| Crystal | Space group | Case | experimental value | Theory | Remark | Result |
|---|---|---|---|---|---|---|
| Mg3AlGaS6 | R3m | - | - | DFT-r2SCAN | - | mass per unit volume 2.608 g/cm3; average distance from each atom to its closest neighbor 2.393 Å; unit-cell edge length a 3.851 Å; unit cell dimension c 53.84 Å; average distance from the S site to its first coordination shell 2.457 Å |
| Ti2CSn | R-3m, no. 166 | - | - | vdW-DF2 | - | average DOS within approximately ±0.2 eV of the Fermi level 0.700 states/eV per atom; mean carrier speed at the Fermi energy 3.346 10⁵ m/s |
| Rh-In compound RhIn | P213, no. 198 | - | RhIn (Pm-3m): volume = 16.32 Å³/atom (diffraction) | DFT-r2SCAN | - | average volume per atom 17.0 A^3/atom |
| Sr2Ge | Fm-3m | - | Sr2Ge (Pnma): volume = 33.67 Å³/atom (diffraction) | DFT-HSE06 | - | average volume per atom 37.7 A^3/atom |
| Ca-Y-Pt compound CaYPt2 | P4/mmm, no. 123 | under uniaxial strain of +0.75% in the [001] direction | - | DFT-r2SCAN | - | unit-cell edge length a 3.476 Å; unit cell dimension c 7.023 Å; mass per unit volume 10.16 g/cm3; average distance from each atom to its closest neighbor 2.985 Å; shortest Pt nearest-neighbour distance 2.948 Å; longest center-to-vertex distance in the Pt coordination polyhedron 3.769 Å |
| GaInSTe | Pm, no. 6 | - | - | DFT-PBEsol | - | shortest S nearest-neighbour distance 2.334 Å; longest center-to-vertex distance in the S coordination polyhedron 2.567 Å |
| Al-Ir-Sn compound AlIr2Sn2 | P-3m1, no. 164 | - | - | DFT-HSE06 | - | stiffness matrix element C33 256.2 GPa; stiffness matrix element C44 74.43 GPa; Poisson's ratio νH in the Hill approximation 0.350; longitudinal sound speed in the polycrystalline material 4.489 km/s; vt (polycrystal) 2.155 km/s; ΘD (elastic) 275.6 K |
| Ru-Pd compound RuPd5 | P-62m, no. 189 | - | - | SevenNet-0 (machine-learned potential) | - | lowest Γ-point phonon frequency excluding acoustic modes (imaginary reported as negative) -52.90 cm⁻¹ |
| CsRbK2Se2 (cesium rubidium potassium selenide) | P4mm, no. 99 | - | - | DFT (LDA) | - | isotropic shear modulus μ (Hill approximation) 9.05 GPa; isotropic Young's modulus in the Voigt–Reuss–Hill (VRH) scheme 23.88 GPa; stiffness matrix element C11 35.29 GPa; stiffness matrix element C12 10.93 GPa; stiffness matrix element C13 17.45 GPa |
| Mo2RhNi | P4/mmm | - | - | PET-OMAD-S (machine-learned potential) | - | average volume per atom 13.5 A^3/atom |
| ScIn3Se6 (scandium indium selenide) | R3m, no. 160 | - | - | mBEEF | - | directionally averaged hole effective mass (harmonic mean) 0.657 mₑ |
| Ti-Cu compound Ti3Cu4 | I4/mmm, no. 139 | under uniaxial strain of +0.5% in the [001] direction | - | EAM (force field) | doubtful: it relaxed to a cell whose proportions differ from the given one's by over 8% | ΔE vs. the undeformed cell 0.047 meV/atom; uniaxial normal stress (compression negative) 0.205 GPa |